Calculated properties

Q: What does PET-OMAD-S+D3(BJ) (machine-learned potential) give for monoclinic potassium tetrachloroaurate in C2/c?
A: The volume is 25.0 Å³ per atom.
Experimentally, KAuCl4 (P21/c) has a volume of 27.61 Å³/atom (diffraction).

Q: What does PBEsol give for triclinic ordered In0.25Al0.5Ga0.25As0.25P0.25Sb0.5 in P1 (2 + 2 superlattice)?
A: The volume is 26.2 Å³ per atom.

Task: estimate the PBEsol result for BaSrAu2Si2 in P-6m2 (4 + 4 superlattice).
Answer: volume 25.0 Å³ per atom

Task: estimate the MACE-MPA-0 (machine-learned potential) result for Lu in P63/mmc.
Answer: volume 29.1 Å³ per atom
Experimentally, it has a volume of 29.50 Å³/atom (diffraction).

Task: estimate the HISS result for tetragonal cobalt distannide in I4/mcm.
Answer: volume 17.3 Å³ per atom
When it is measured, the volume is 18.42 Å³/atom (diffraction).

Task: estimate the PBEsol result for TiPtGeSi in Pm.
Answer: volume 15.5 Å³ per atom

Task: estimate the PET-OMat-S (machine-learned potential) result for tetragonal RuIrNi4Al2C in P4mm (1 + 1 superlattice).
Answer: volume 11.8 Å³ per atom

Task: estimate the MACE-MPA-0 (machine-learned potential) result for tetragonal Nb5RuGe2 in P-4m2.
Answer: volume 16.5 Å³ per atom

Q: What does LDA give for cubic HfAuGa in F-43m?
A: The volume is 19.3 Å³ per atom.

Task: estimate the WC result for orthorhombic ScTiAu2 in Pmm2 (1 + 1 superlattice).
Answer: volume 17.6 Å³ per atom

Q: What does PET-OMAD-S (machine-learned potential) give for tetragonal Y3ZrIr4 in P4/mmm?
A: The volume is 18.9 Å³ per atom.

Q: What does r2SCAN give for rhombohedral VIrNiSi3 in R3m?
A: The volume is 14.3 Å³ per atom.

Task: estimate the HSE06 result for cubic WRu2In in Fm-3m.
Answer: volume 15.3 Å³ per atom

Task: estimate the optPBE-vdW result for β-MoGe2 in I4/mmm.
Answer: volume 15.6 Å³ per atom
Experiment gives MoGe2 (Pnma) a volume of 15.65 Å³/atom (diffraction).

Task: estimate the HSE06 result for Zr8NiPtAlGa in P422 (1 + 1 superlattice).
Answer: volume 20.0 Å³ per atom

Task: estimate the OFR2 result for MoBO4 in I-4.
Answer: volume 13.9 Å³ per atom